DFT results

When orthorhombic zinc germanium dinitride in Pna2_1 (+1.5% shear strain between [001] and [010]) is calculated with GGA-PBEsol, the computed bandgap is 1.84 eV. Measurements on unstrained ZnGeN2 (Pna21) find a band gap of 3.42 eV (powder).
We ran rVV10 on HfPtTe4 in P2/m (at 1 GPa) and found that its computed bandgap is 0.00 eV.